First-principles data

| crystal | space group | case | theory | remark | formation energy [eV/atom] | lab value |
|---|---|---|---|---|---|---|
| S1 Se1 Sn2 Te2 | P3m1 | - | LDA | doubtful: it includes the strain energy of another functional's geometry | -0.13 | - |
| Rb3KMn2O6 | P63/mcm | - | PBE+U | - | -1.59 | - |
| Co3 Ir1 | R-3m | - | PET-OMat-S (machine-learned potential) | - | 0.07 | - |
| C4 Si3 Ti1 | P3m1 | - | SevenNet-0 (machine-learned potential) | - | -0.28 | - |
| Nb1 W3 | Cmmm | - | MACE-MPA-0 (machine-learned potential) | - | -0.06 | - |
| Ti1 W3 | P2/m | - | PBEsol | doubtful: it includes the strain energy of another functional's geometry | -0.05 | - |
| Hf1 O4 Si1 | I4$_1$md | - | PBEsol | - | -3.07 | Hf1 O4 Si1 (hafnon (zircon structure), I41/amd): formation enthalpy = -2050.6 kJ/mol (298 K, drop solution calorimetry) |
| La1 Ni2 P2 | I4/mmm | - | PET-OMat-S (machine-learned potential) | - | -1.01 | - |
| N3 Nb1 Ti2 | Pmmm | - | PBEsol | - | -1.71 | - |
| α-NiS | P6$_3$/mmc | P63mc starting geometry | PBE | - | -0.28 | formation enthalpy = -92.8 kJ/mol, or -0.481 eV/atom (NiAs type, 298 K) |
| S3 W1 | P6/mmm | - | r²SCAN | doubtful: it includes the strain energy of another functional's geometry | -0.09 | - |
| modified-fluorite RuO$_2$ | - | - | revPBE | doubtful: it includes the strain energy of another functional's geometry | -0.73 | RuO2 (tetragonal, P42/mnm): formation enthalpy = -305 kJ/mol (298 K) |
| SiP2O7 | P21/c | - | PBE+D3(BJ) | - | -2.11 | - |
| As2 Sb2 Se1 Te5 | - | two-dimensional (2D) nanosheet | PBEsol | - | -0.04 | - |
| AgCu2Sb | P3m1 | - | r²SCAN | doubtful: it includes the strain energy of another functional's geometry | 0.17 | - |
| 3C-SiC | - | - | PBE | doubtful: it includes the strain energy of another functional's geometry | -0.27 | formation enthalpy = -65.3 kJ/mol, or -0.338 eV/atom (β, cubic, 298 K) |
| Fe1 P1 Se3 | R-3 | - | r²SCAN | doubtful: it includes the strain energy of another functional's geometry | -0.14 | - |
| ordered TiS$_{1.75}$Se$_{0.25}$ | R3m | - | PBE | - | -1.26 | - |
| La1 Rh6 Sn4 Y1 | P6/mmm | - | WC | doubtful: it includes the strain energy of another functional's geometry | -0.64 | - |
| Bi8 Te9 | R-3m | - | SevenNet-l3i5+D3(BJ) (machine-learned potential) | - | -0.22 | formation enthalpy = -286.9 kJ/mol (powder, 298 K, EMF of concentration cells) |
| H2 Nb1 O6 Ta1 | R-3 | - | PBE | - | -1.91 | - |
| 3C-GaP | - | - | PBEsol | - | -0.41 | formation enthalpy = -102.5 kJ/mol (zincblende, 300 K) |
| Ge1 Ir2 Pd2 Si3 | Pm | - | MS2 | doubtful: it includes the strain energy of another functional's geometry | -0.50 | - |
| C3 Nb1 Ta1 V1 | C2/m | C2/m-type order, 67% pairs of dissimilar atoms | PET-OMat-S (machine-learned potential) | - | -0.52 | - |